Calculated properties

crystal & symmetry & case & measured & functional & remark & net spin moment [μB per atom] \\
\hline
tetragonal IrCo$_2$AlGa$_2$ & I4mm & - & - & HSE03 & - & 0.4 \\
tetragonal Fr$_2$MnI$_2$Cl$_4$ & I4/mmm & (001) plane strained biaxially by -1% & - & HSEsol & - & 0.3 \\
layered lithium chromium oxide & - & - & - & DFT-HSE06 & - & 0.8 \\
Mg3Sc4Rh & P4/mmm & - & - & DFT-r2SCAN & doubtful & 0.0 \\
NiAlF6 & C2/m & - & - & DFT-r2SCAN & - & 0.1 \\
TiV2S4Se2 & P-3m1 & on the lattice of TiSn2S4Se2 & - & r²SCAN+rVV10 & - & 0.2 \\
cubic Mn$_2$FeGa & - & (001) plane strained biaxially by -1% & unstrained Mn2FeGa (tetragonal Heusler (D0_22-type), I4/mmm): saturation moment per atom = 0.1775 μB (5 K, magnetometry) & DFT (LDA) & doubtful & 0.3 \\
hexagonal Gd$_2$In & P6$_3$/mmc & - & - & PBEsol+U & - & 5.1 \\
orthorhombic Sr$_2$IrRuFe$_2$Ge$_4$ & C222 & - & - & DFT-r2SCAN & - & 0.5 \\
tetragonal Fe$_2$CoZn & P4mm & - & - & TPSS & - & 1.6 \\
cubic AgCr$_4$NiS$_8$ & F$\bar{4}$3m & constrained to the AgCr$_4$NiSe$_8$ lattice & - & DFT-PBEsol & doubtful & 0.6 \\
gamma′-Ni3Al & Pm-3m & +2% uniaxial strain along [001], other dimensions held & unstrained Ni3Al (Pm-3m): saturation moment per atom = 0.0563 μB (magnetization measurement) & DFT-r2SCAN & - & 0.2 \\
Co3NiMn4 & Im-3m & - & - & HISS & - & 2.8 \\
trigonal Hf$_5$FeS$_6$ & P$\bar{3}$1m & - & - & DFT-PBEsol & not the ground state & 0.3 \\
Pt3Ni2Cu & P4/mmm & - & - & DFT (LDA) & - & 0.3 \\
monoclinic Zr$_2$Co$_2$FeNi & C2/m & constrained to the Zr$_2$Co$_2$NiPd lattice & - & DFT-HSE06 & - & 0.9 \\
tetragonal Fe2B & I4/mcm & at 8 GPa & Fe2B (I4/mcm) at ambient pressure: saturation moment per atom = 1.27 μB (0 K, absolute saturation) & SOGGA & - & 1.0 \\
hexagonal CoMoN$_2$ & P6$_3$mc & - & - & DFT (LDA) & - & 0.2 \\
orthorhombic V$_2$Fe & Fmmm & - & - & DFT-PBEsol & - & 0.3 \\
cubic CrFeCoGe & F$\bar{4}$3m & - & saturation moment per atom = 0.75 μB (polycrystal, 5 K, M(H) in a PPMS) & optB86b-vdW & doubtful & 0.7 \\
tetragonal Rh$_3$Cu$_2$In & P4/mmm & constrained to the Rh$_3$Zn$_2$In lattice & - & DFT-r2SCAN & - & 0.3 \\
NiGaO3 & P63/mmc & - & - & optB86b-vdW & - & 0.2 \\
tetragonal CoPt$_2$Ni & P4/mmm & - & - & DFT-r2SCAN & - & 0.9 \\
VFe & P21/m & - & VFe (Pm-3m): net moment = 0.41 μB/atom (roughly) & DFT-PBEsol & not the ground state & 0.5 \\